{"compound": "hcp Ru", "space_group": "P63/mmc", "system": "+0.8% biaxial strain in the (0001) plane", "method": "EAM (force field)", "E_strained − E_unstrained [meV atom⁻¹]": 2.099, "⟨σ∥⟩ (tension positive) [GPa]": 1.831}
{"compound": "L10 FeNi", "space_group": "P4/mmm", "system": "-1.2% uniaxial strain along [001]", "method": "PBEsol", "DOS within ~0.2 eV of EF [states/eV per atom]": 0.633, "average electron speed at the Fermi level [10⁵ m/s]": 4.457, "DOS spin polarization near EF [%]": -37.32, "maximum local spin moment [μ_B]": 2.569, "E_strained − E_unstrained [meV atom⁻¹]": 0.816, "applied uniaxial stress (σ > 0 for tension) [GPa]": -2.448, "expt.": "unstrained Fe0.5Ni0.5 (alloy, Fm-3m): ordered moment 2.6 μB (for Fe, neutron diffraction and magnetometry)"}
{"compound": "UPdSn", "space_group": "P6/mmm", "method": "r2SCAN", "remark": "without LO-TO splitting", "maximum zone-center phonon frequency (no LO-TO splitting) [1/cm]": 245}
{"compound": "anatase TiO2", "space_group": "I41/amd", "system": "-3% biaxial strain in the (001) plane", "method": "PBEsol", "E_strained − E_unstrained [meV atom⁻¹]": 17.52, "⟨σ∥⟩ (tension positive) [GPa]": -8.050}
{"compound": "In₆Te₂S", "space_group": "No. 12", "method": "r2SCAN", "DOS within ~0.2 eV of EF [states/eV per atom]": 0.301}
{"compound": "PbHg₂SSe₂", "space_group": "No. 36", "method": "mBEEF", "ΔHf [eV/atom]": -0.25}
{"compound": "B2 VRu", "space_group": "No. 221", "system": "+2.4% uniaxial strain along [111]", "method": "LDA", "DOS within ~0.2 eV of EF [states/eV per atom]": 1.622, "average electron speed at the Fermi level [10⁵ m/s]": 3.068, "E_strained − E_unstrained [meV atom⁻¹]": 6.467, "applied uniaxial stress (σ > 0 for tension) [GPa]": 6.739}
{"compound": "Ga₄Al₂N₃AsP₂", "space_group": "No. 146", "method": "HSE06", "DOS within ~0.4 eV of EF [states/eV per atom]": 0.047}
{"compound": "NbC", "space_group": "No. 194", "method": "TPSS", "remark": "doubtful: it includes the strain energy of another functional's geometry", "ΔE relative to the B1 phase [meV atom⁻¹]": 16.84}
{"compound": "In₃B₄N₆As", "space_group": "No. 160", "method": "PET-MAD-S 1.6 (machine-learned potential)", "lowest ω_opt(Γ) (< 0 if imaginary) [1/cm]": -61.27}
{"compound": "La₂Si₂O₇", "space_group": "No. 12", "system": "at 10 GPa", "method": "rSCAN", "cell volume per atom [Å3/atom]": 13.2, "expt.": "La2Si2O7 (P-1) at ambient pressure: volume 13.17 Å³/atom (diffraction)"}
{"compound": "Mn₃Ni₅", "space_group": "No. 65", "system": "-2% uniaxial strain along [010]", "method": "PBEsol", "cell length a [Å]": 6.788, "lattice constant b [Å]": 7.173, "unit-cell edge length c [Å]": 3.691, "mass per unit volume [g/cm³]": 8.467, "mean nearest-neighbor separation [Å]": 2.447, "minimum first-shell coordination distance d_min of Ni [Å]": 2.433}
{"compound": "Sn4HfS4Se6", "space_group": "P3m1", "method": "HSE06+D3", "calculated minimum vertical band gap [eV]": 1.860, "hole conductivity effective mass (directional harmonic mean) [m0]": 0.545}
{"compound": "Hg₄P₆N₁₂S", "space_group": "No. 217", "method": "GW (G0W0@r2SCAN)", "calculated energy band gap [eV]": 3.39}
{"compound": "InRhF₆", "space_group": "No. 148", "method": "mBEEF", "ΔHf [eV/atom]": -2.28}
{"compound": "Cr₃Au₅", "space_group": "No. 65", "system": "at 6 GPa", "method": "SOGGA", "remark": "not the ground state", "magnetic moment per atom [μ_B/atom]": 1.51}
{"compound": "TiCo₂Sn", "space_group": "No. 123", "system": "+1% biaxial strain in the (001) plane", "method": "PBEsol+DMFT", "largest local d moment surviving at long times in the paramagnet [μ_B]": 0.474, "largest instantaneous d-shell magnetic moment [μ_B]": 1.604, "quasi-particle mass in units of the bare band mass": 1.776}
{"compound": "Co₄Pd₃Fe₂", "space_group": "No. 12", "method": "PET-OMat-S (machine-learned potential)", "ΔHf [eV/atom]": 0.03}
{"compound": "TaCu₅", "space_group": "No. 65", "method": "PBEsol", "Debye temperature from elastic wave velocities [K]": 308.5}
{"compound": "Ni₂Cu₂Sn₃", "space_group": "No. 38", "method": "r2SCAN", "Debye temperature from elastic wave velocities [K]": 260.1}
{"compound": "SnGePb4", "space_group": "Cm", "system": "-1% uniaxial strain along [010]", "method": "r2SCAN", "cell length a [Å]": 15.71, "lattice constant b [Å]": 4.653, "unit-cell edge length c [Å]": 6.768, "mass per unit volume [g/cm³]": 7.587, "mean nearest-neighbor separation [Å]": 2.783, "minimum first-shell coordination distance d_min of Sn [Å]": 2.656}
{"compound": "La₄SeS₃O₄", "space_group": "No. 8", "system": "at 2 GPa", "method": "r2SCAN", "cell volume per atom [Å3/atom]": 19.4}
{"compound": "V₂MoO₈", "space_group": "No. 35", "system": "+0.75% uniaxial strain along [100]", "method": "PET-MAD-S 1.6 (machine-learned potential)", "E_strained − E_unstrained [meV atom⁻¹]": 0.413, "applied uniaxial stress (σ > 0 for tension) [GPa]": 1.341}
{"compound": "ZnSiBiSb", "space_group": "No. 24", "method": "HSE06", "CBM effective mass [m0]": 0.02}
{"compound": "LiRuS₃", "space_group": "No. 148", "method": "PBEsol", "ΔHf [eV/atom]": -0.51}
{"compound": "TiReSe₄", "space_group": "No. 10", "method": "rev-vdW-DF2", "mass per unit volume [g/cm³]": 7.463, "mean nearest-neighbor separation [Å]": 2.537, "cell length a [Å]": 5.836, "lattice constant b [Å]": 3.373, "unit-cell edge length c [Å]": 6.217, "conventional unit-cell parameter β [°]": 90.31}
{"compound": "Sr₁₂Ag₂InGa", "space_group": "No. 65", "method": "optB88-vdW", "DOS within ~0.4 eV of EF [states/eV per atom]": 0.905}
{"compound": "Pt₅SSe₈Te", "space_group": "No. 156", "system": "+1% biaxial strain in the (0001) plane", "method": "r2SCAN+D3(BJ)", "cell length a [Å]": 3.782, "mass per unit volume [g/cm³]": 9.322, "mean nearest-neighbor separation [Å]": 2.526, "minimum first-shell coordination distance d_min of Te [Å]": 2.621, "distance from tellurium to the furthest atom in its first coordination sphere [Å]": 2.621, "strain perpendicular to the (0001) plane [%]": -2.293}
{"compound": "Rh₅Fe", "space_group": "No. 123", "method": "LDA", "remark": "not the ground state", "magnetic moment per atom [μ_B/atom]": 0.38}
{"compound": "TiNiCu₄Al₂", "space_group": "No. 47", "system": "-2% biaxial strain in the (010) plane", "method": "r2SCAN", "distance from copper to the furthest atom in its first coordination sphere [Å]": 2.835}
{"compound": "IrRuNiSi₃", "space_group": "No. 6", "method": "PBEsol", "ΔHf [eV/atom]": -0.57}
{"compound": "Mg2CdSn3O6", "space_group": "Cm", "method": "rev-vdW-DF2", "hole conductivity effective mass (directional harmonic mean) [m0]": 0.813}